DFT results

Within SevenNet-0 (machine-learned potential), Zr$_2$CSn MAX phase is found to have a stiffness matrix element C44 of 46.73 GPa, a Poisson's ratio (Hill) of 0.343, an isotropic aggregate V$_P$ of 5.063 km/s, a S-wave velocity of the polycrystalline material of 2.475 km/s and a θ$_D$^el of 314.2 K. Within DFT (PBE), double perovskite Cs$_2$NaYF$_6$ is found to have an atomic volume of 19.4 Å³ per atom. Within MACE-MPA-0+D3(BJ) (machine-learned potential), In$_3$GaAlSb$_5$ in #160 is found to have a G$_{VRH}$ of 19.53 GPa, an E$_{VRH}$ of 51.56 GPa, a stiffness matrix element C11 of 79.68 GPa, a stiffness matrix element C12 of 33.82 GPa, a stiffness matrix element C13 of 28.50 GPa and a stiffness matrix element C33 of 88.86 GPa. Within DFT (PBEsol), HfWO5 in I4mm (remark: doubtful) is found to have a harmonic average of the effective mass of holes over crystal directions of 1.623 m_0. A 2D sheet of CrCl$_3$ (with the lattice vectors of CrBr$_3$) was studied in SCAN, where its net magnetic moment μ equals 0.75 μ_B/atom. Within HSE06@PBE, Pb$_2$SO$_5$ in #12 is found to have a calculated band gap of 4.29 eV. Cd$_4$HgSe$_2$Te$_3$ in #44 ((100)-plane biaxial strain: +1%, cell clamped out of plane) was studied in Stillinger-Weber (force field), where its E$_{strain}$ equals 2.046 meV/atom and its mean in-plane normal stress in the tension-positive convention equals 1.042 GPa. ReO3-type WO$_3$ (ε_[001] = -4.5%, uniaxial) was studied in DFT (r2SCAN), where its atomic volume equals 13.1 Å³ per atom. As measured, unstrained WO3 (P21/c) has a volume of 13.22 Å³/atom (diffraction). Within DFT (PBE), Sr2TiRuO6 in P4/mmm (-0.75% biaxial strain in the (001) plane) is found to have a lattice strain perpendicular to the (001) planes of 0.498 %. K2PtCl6-type Rb$_2$HfCl$_6$ was studied in hybrid DFT (HSE06), where its calculated band gap equals 5.07 eV. Within MACE-MPA-0 (machine-learned potential), AlTiO3 in R3c (remark: without LO-TO splitting) is found to have a highest-frequency Γ mode without LO–TO splitting of 678 cm^-1. Within MACE-MPA-0+D3(BJ) (machine-learned potential), In5P2As2Sb in R3m is found to have a stiffness matrix element C44 of 16.74 GPa. Within DFT (PBEsol), CSi$_3$ in #115 is found to have a bulk modulus B$_0$ of 124 GPa. LuOs$_3$B$_2$ in #191 ((10$\bar{1}$0)-plane biaxial strain: +1.6%, cell clamped out of plane) was studied in DFT (PBE), where its mean density of states in a window of roughly ±0.2 eV centred on E$_F$ equals 0.554 states/eV per atom, its E$_{strain}$ equals 12.54 meV/atom and its mean in-plane normal stress in the tension-positive convention equals 8.972 GPa. Within MEAM (force field), CoNi$_3$Al$_4$ in #123 is found to have an atomic volume of 11.9 Å³ per atom. Within DFT (PBE), CoNi$_3$AgCd$_3$ in #99 is found to have a net magnetic moment μ of 0.30 μ_B/atom. Within DFT (PBEsol), MnFeNi2 in Pmmm (+2% biaxial strain in the (001) plane, other dimensions held) is found to have an average nearest-neighbour interatomic distance of 2.465 Å, a shortest Mn nearest-neighbour distance of 2.480 Å and a distance from Mn to its farthest first-shell neighbor of 2.538 Å. Within DFT (PBEsol), cubic SrTiO$_3$ in #221 ((111) in-plane biaxial strain of -3%) is found to have an E$_{strain}$ of 26.97 meV/atom and a mean in-plane normal stress in the tension-positive convention of -12.35 GPa. GeSi$_5$ in #156 ((0001) in-plane biaxial strain of +1.5%) was studied in DFT (PBEsol) (remark: without LO-TO splitting), where its highest-frequency Γ mode without LO–TO splitting equals 488 cm^-1. Within SevenNet-l3i5 (machine-learned potential), TiAl in #166 is found to have an atomic volume of 16.7 Å³ per atom. Within hybrid DFT (HSE06), Pb2TiTaO6 in P4/mmm (+1% uniaxial strain along [100]) (remark: doubtful) is found to have a net magnetic moment μ of 0.00 μ_B/atom. Al$_2$NP in #156 was studied in DFT (PBE), where its softest optical mode frequency at q = 0 (negative if unstable) equals 64.37 cm^-1. Within DFT (r2SCAN), TiWO$_5$ in #107 is found to have a density of 4.244 g/cc, an average nearest-neighbour interatomic distance of 1.849 Å, a lattice parameter a of 5.145 Å, a unit-cell edge length c of 9.217 Å and an average nearest-neighbor distance at the 5-coordinate Ti site of 1.887 Å. Al4PAs3 in Amm2 (+0.75% biaxial strain in the (001) plane) was studied in DFT (PBE), where its lattice parameter a equals 4.047 Å, its unit-cell parameter b equals 8.091 Å, its unit-cell edge length c equals 11.27 Å, its density equals 3.273 g/cc, its average nearest-neighbour interatomic distance equals 2.444 Å and its shortest Al nearest-neighbour distance equals 2.417 Å. Within DFT (PBEsol), GeSiO$_4$ in #65 (at 6 GPa) is found to have a calculated band gap of 3.34 eV. InAuS$_3$ in #9 was studied in AM05, where its electron effective mass equals 0.73 m_0. Within GLLB-SC, PbGeO$_2$ in #12 (at 3 GPa) is found to have a calculated lowest direct band-gap energy E$_{dir}$ of 2.697 eV. Within DFT (r2SCAN), GaAl$_2$PAs$_2$ in #119 (remark: without LO-TO splitting) is found to have a highest-frequency Γ mode without LO–TO splitting of 423 cm^-1. Hf4ZrS2Se8 in P-3m1 was studied in PET-OMAD-S+D3(BJ) (machine-learned potential), where its E$_f$ equals -1.39 eV atom⁻¹. AlGaB$_2$N$_4$ in #38 (ε_[001] = -1%, uniaxial) was studied in DFT (PBEsol), where its harmonic average of the effective mass of holes over crystal directions equals 0.621 m_0, its E$_{strain}$ equals 1.072 meV/atom and its uniaxial stress (tension positive) equals -4.029 GPa. VAlO3 in R32 (+1% biaxial strain in the (0001) plane) was studied in DFT (PBEsol), where its lattice strain perpendicular to the (0001) planes equals -0.848 %. Within DFT (PBE), NaLaHfTiO$_6$ in #216 is found to have a calculated lowest direct band-gap energy E$_{dir}$ of 2.394 eV.